DFT results

Ni4Pd3Cu [R-3m] by DFT (r2SCAN) => volume per atom 12.6 Å³/atom
orthorhombic MgBeTe2 [Pmn21] by r2SCAN+rVV10 => volume per atom 24.3 Å³/atom
tetragonal W4Ge3 [P4/nmm] by DFT (r2SCAN) => volume per atom 15.3 Å³/atom
orthorhombic MgNi3P2 [Amm2] by DFT (r2SCAN) => volume per atom 13.2 Å³/atom
rhombohedral SrGe4 [R-3m] by r2SCAN+rVV10 => volume per atom 24.2 Å³/atom
monoclinic Sc2TiSb2S8 [C2/m] by HSE06+D3 => volume per atom 22.9 Å³/atom
tetragonal LaCo2AlO5 [P4/n] by r2SCAN+U => volume per atom 12.2 Å³/atom
monoclinic Si4ON5H [Cm] by r2SCAN+rVV10 => volume per atom 10.8 Å³/atom
monoclinic Ti2Mo3Al5 [Cm] by DFT (r2SCAN) => volume per atom 15.3 Å³/atom
orthorhombic ZrGeTe3 [Fdd2] by r2SCAN+rVV10 => volume per atom 30.6 Å³/atom
NaCdAs [P63mc] by DFT (r2SCAN) => volume per atom 22.1 Å³/atom [experiment: NaCdAs (Pnma): volume = 22.71 Å³/atom (diffraction)]
orthorhombic NbMoMn3P5 [Pmma] by r2SCAN+rVV10 => volume per atom 13.8 Å³/atom